Computed values

formula & space group & case & method & remark & formation enthalpy [eV/atom] & observed \\
\hline
TiScRbO$_{4}$ & I4mm & - & MACE-MPA-0 (machine-learned potential) & - & -2.8 & - \\
MgCaO$_{4}$ & P2$_{1}$/c & - & MACE-MPA-0+D3(BJ) (machine-learned potential) & - & -2.1 & - \\
InBN$_{2}$ & P-3m1 & - & rev-vdW-DF2 & - & 0.2 & - \\
GaPdLiCl$_{6}$ & P-31c & - & GGA-PBEsol & - & -1.0 & - \\
Co3Pt3Ni2 & Pmm2 & - & LDA & doubtful: it includes the strain energy of another functional's geometry & 0.0 & - \\
Mg$_{4}$TeO$_{7}$ & F-43m & - & MACE-MPA-0 (machine-learned potential) & - & -2.2 & - \\
Li2SrTaNbSe7 & Cmmm & - & GGA-PBE & - & -0.9 & - \\
Zr$_{2}$CaPbO$_{6}$ & Cmmm & - & r2SCAN+rVV10 & - & -3.1 & - \\
CoPd & C2/m & - & MACE-MPA-0 (machine-learned potential) & - & 0.1 & - \\
MoSeTe & P-6m2 & - & LDA & doubtful: it includes the strain energy of another functional's geometry & -0.4 & - \\
copper peroxide (CuO$_{2}$) & Fd-3m & - & LDA & doubtful: it includes the strain energy of another functional's geometry & -0.2 & - \\
W$_2$MoHfSi$_5$ & Cm & - & LAK & - & -0.1 & - \\
MoSnSe$_{4}$ & P2/m & - & r2SCAN+rVV10 & doubtful: it includes the strain energy of another functional's geometry & -0.4 & - \\
InTe & P63/mmc & - & PBEsol+D3(BJ) & - & -0.2 & InTe (I4/mcm): formation enthalpy -17.2 kcal/mol (298 K) \\
ordered Hf$_{0.5}$Zr$_{0.5}$O$_{2}$ & P2/c & - & GGA-PBEsol & - & -3.6 & - \\
LiScN2Cl2 & P21/c & - & GGA-PBEsol & - & -1.2 & - \\
Fe$_{2}$LaSrO$_{6}$ & P4/mmm & FM & WC & doubtful: it includes the strain energy of another functional's geometry & -2.3 & - \\
Ge$_{3}$P$_{4}$ & P6$_{3}$/m & - & PET-MAD-S 1.6 (machine-learned potential) & - & 0.3 & - \\
Sn$_{3}$Zr$_{3}$N$_{8}$ & Imm2 & - & optB88-vdW & doubtful: it includes the strain energy of another functional's geometry & -0.7 & - \\
lithium niobate (LiNbO$_{3}$) & Pm-3m & - & LDA & doubtful: it includes the strain energy of another functional's geometry & -2.7 & LiNbO3 (rhombohedral, R3c): formation enthalpy -1342 kJ/mol, or -2.782 eV/atom (powder, 298 K, oxide melt solution calorimetry with thermochemical cycle) \\
InGa5P6 & Cm & - & GGA-PBE & - & -0.4 & - \\
BiGe$_{2}$SbTe$_{5}$ & P3m1 & - & rev-vdW-DF2 & - & -0.1 & - \\
SiO2 & P6222 & - & GGA-PBEsol & doubtful: it includes the strain energy of another functional's geometry & -2.9 & SiO2 (low-temperature quartz, P3121): formation enthalpy -911.5 kJ/mol (298 K) \\
PbHfSrBaO$_{6}$ & P4$_{2}$/mmc & - & PW91 & doubtful: it includes the strain energy of another functional's geometry & -2.5 & - \\